{"formula": "Bi4GeSnTe8", "case": "2D sheet, uniaxial ΔL/L_0 = +1% along the in-plane direction orthogonal to a shortest lattice vector", "xc": "HSEsol", "remark": "doubtful", "electron affinity [eV]": 5.01}
{"formula": "rhombohedral Sb", "sg": "No. 166", "xc": "PET-MAD-S 1.6 (machine-learned potential)", "volume [Å³ per atom]": 31.7, "observed": "volume = 30.20 Å³/atom (diffraction)"}
{"formula": "CoMgO2", "sg": "No. 31", "xc": "HSE06", "remark": "not the ground state", "calculated band gap [eV]": 2.60}
{"formula": "NaCl-type MgSe", "xc": "PBE", "static dielectric constant": 19.3}